Computed values

compound, space group, case, method, result, measured
InTe-I, -, -, r²SCAN, theoretical least direct gap 0.24 eV, "band gap = 0.4 eV (tetragonal TlSe-type, 77 K, scanning tunnelling spectroscopy)"
intermetallic SrAg2, "Imma, no. 74", neutral Sr-site vacancy (V_Sr), r²SCAN, change of the net moment by a vacancy 0.00 μB, -
BiInTe, Pnma, -, HSE, volume 36.0 Å³ per atom, -
Cs3BP2, C2/c, -, r²SCAN, formation energy -0.58 eV per atom, -